First-principles data

Within PW91, Al3P2As [P3m1] (under biaxial strain of -0.8% in the (0001) plane) is found to have a calculated smallest direct gap of 2.393 eV. YbGeP2 [P3m1] (constrained to the EuGeP2 lattice) was studied in PBEsol (remark: doubtful), where its density of states within about 0.2 eV of the Fermi level equals 0.312 states/eV per atom. Mg4As2Se [P-6m2] was studied in PET-OMat-S (machine-learned potential) (remark: doubtful: the cell is unstable against strain in DFT), where its elastic constant C11 equals 66.41 GPa, its elastic constant C12 equals 38.37 GPa, its elastic constant C13 equals 19.02 GPa, its elastic constant C33 equals 76.37 GPa and its elastic constant C44 equals -0.04 GPa. LuAlTa2Se8 [Cm] was studied in PBE, where its mean distance from the Al site to its 5 nearest neighbours equals 2.487 Å. Within PBEsol, RbInS2 [P63/mmc] is found to have a density of 4.432 g/cm³, a mean distance to the nearest neighbour of 2.807 Å, a lattice constant a of 3.902 Å, a lattice constant c of 15.03 Å and a mean distance from the Rb site to its 6 nearest neighbours of 3.252 Å. Measurements on unstrained Ca4Sb2O (I4/mmm) find a = 4.677 Å. anti-Ruddlesden-Popper Ca4Sb2O (under biaxial strain of -0.8% in the (001) plane) was studied in PBEsol, where its lattice constant a equals 4.612 Å, its lattice constant c equals 16.22 Å, its density equals 4.043 g/cm³, its mean distance to the nearest neighbour equals 2.658 Å, its shortest distance from Sb to its first shell of neighbours equals 3.161 Å and its longest distance from Sb to its first shell of neighbours equals 3.288 Å. Within PET-OMat-S (machine-learned potential), Pt2PdNiSi4 [Pm] is found to have a volume of 14.5 Å³ per atom. Within HSE06@PBE, BaMg2Bi2 [P-3m1] (uniaxial strain ∥ [0001]: +2.4%) is found to have a calculated smallest direct gap of 1.210 eV. Within MACE-MPA-0+D3(BJ) (machine-learned potential), LiAsBr4 [C2/m] is found to have an energy of formation of -1.08 eV per atom. Within HSE06, BaFeO3 [Pm-3m] (+2.25% [001]/[110] shear strain) is found to have a largest spin moment on one atom of 3.524 μB. An ultrathin sheet of W2SSe3 (uniaxial strain εyy = +1.6%, y in-plane and ⊥ shortest lattice vector) was studied in HSE06@PBE (remark: doubtful), where its electron affinity equals 3.61 eV. Within PBEsol, ZrW2MoN4 [P3m1] (uniaxial strain ∥ [11-20]: +3%) is found to have a density of states within about 0.2 eV of the Fermi level of 0.383 states/eV per atom, an energy relative to the unstrained cell of 12.91 meV/atom and a uniaxial stress, positive in tension of 12.94 GPa. Within PBEsol, BiSb3SeTe5 [Imm2] is found to have a volume of 30.2 Å³ per atom. Sr2TiNbO6 [P4/mmm] (under biaxial strain of +1% in the (001) plane) was studied in SevenNet-0 (machine-learned potential), where its energy relative to the unstrained cell equals 2.534 meV/atom and its mean in-plane stress, positive in tension equals 3.046 GPa. Within B3LYP, BaSnTi2O6 [Amm2] is found to have a calculated smallest direct gap of 2.703 eV. Sr2ZrTiO6 [Fm-3m] was studied in PBEsol, where its density equals 5.292 g/cm³, its mean distance to the nearest neighbour equals 2.135 Å, its lattice constant a equals 8.016 Å and its mean distance from the Sr site to its 8 nearest neighbours equals 2.835 Å. Within PBE, MgLa4Ni [F-43m] is found to have a lattice constant a of 14.29 Å. Pb2ZrSnO6 [Pmm2] (uniaxial strain ∥ [100]: -0.75%) was studied in r²SCAN, where its lattice constant a equals 4.106 Å, its lattice constant b equals 5.834 Å, its lattice constant c equals 5.924 Å, its density equals 8.429 g/cm³, its mean distance to the nearest neighbour equals 2.108 Å and its shortest distance from Zr to its first shell of neighbours equals 2.035 Å. HfVN2 [P4/mmm] (magnetic moments reversed on every other (110) plane) was studied in PBEsol (remark: doubtful), where its largest spin moment on one atom equals 1.018 μB. L10 FePd (magnetic moments reversed on every other (100) plane) was studied in PBEsol, where its volume equals 13.2 Å³ per atom. Ta2GaAl [Pmmm] (under biaxial strain of -0.75% in the (001) plane) was studied in PBEsol, where its lattice constant a equals 2.788 Å, its lattice constant b equals 4.102 Å, its lattice constant c equals 5.632 Å, its density equals 11.82 g/cm³, its mean distance to the nearest neighbour equals 2.788 Å and its shortest distance from Al to its first shell of neighbours equals 2.788 Å. Within PBEsol, Bi2RuFeO6 [R3] is found to have a volume of 12.1 Å³ per atom. Experimentally, Na2WO4 (Fd-3m) has a = 9.13 Å (298 K, time-of-flight neutron powder diffraction). Within PBE, cubic Na2WO4 is found to have a lattice constant a of 9.232 Å, a density of 4.961 g/cm³ and a mean distance to the nearest neighbour of 1.977 Å. Experiment gives InAs (F-43m) a shear modulus of 28 GPa and a Young's modulus of 74 GPa. wurtzite InAs [P63mc] was studied in PBE, where its shear modulus (Hill average) equals 24.44 GPa, its Young's modulus (Hill average) equals 62.74 GPa, its elastic constant C11 equals 83.49 GPa, its elastic constant C12 equals 35.44 GPa, its elastic constant C13 equals 25.00 GPa and its elastic constant C33 equals 97.48 GPa. Sr3Nb2TiO9 [P-3m1] (under uniaxial strain of +1.5% in the [0001] direction, other dimensions fixed) was studied in PBEsol, where its mean distance to the nearest neighbour equals 2.156 Å, its shortest distance from O to its first shell of neighbours equals 1.984 Å and its longest distance from O to its first shell of neighbours equals 2.018 Å. Measurements on unstrained SiS2 (bulk chain structure of edge-sharing tetrahedra, Ibam) find a highest zone-centre phonon of 630 cm⁻¹ (Raman). tetragonal SiS2 [I-42d] (-1.5% uniaxial strain along [100]) was studied in r²SCAN (remark: without LO-TO splitting), where its top optical phonon equals 547 cm⁻¹. LaTaO4 [P-4m2] was studied in r²SCAN, where its energy of formation equals -3.15 eV per atom. Within PBEsol, Cd3Mg3P4 [P-42m] (remark: doubtful: the gap is so narrow that the bands may be inverted) is found to have a hole mass (harmonic mean over directions) of 0.117 m_e. Al3InN4 [Pm-3m] (under uniaxial strain of -3% in the [110] direction, other dimensions fixed) was studied in LDA, where its energy relative to the unstrained cell equals 14.95 meV/atom and its uniaxial stress, positive in tension equals -17.21 GPa. As measured, unstrained BaSe (rock-salt, Fm-3m) has a bulk modulus of 36 GPa. BaSe [Fm-3m] (constrained to the BaTe lattice) was studied in rSCAN, where its bulk modulus equals 15 GPa. In3AsSb2 [P3m1] (+1% biaxial strain in the (0001) plane) was studied in PBEsol, where its strain normal to the (0001) plane equals -0.625 %. MnIrGa2 [P4/mmm] (uniaxial strain ∥ [100]: -0.5%) was studied in PBEsol, where its net moment equals 0.57 μB per atom.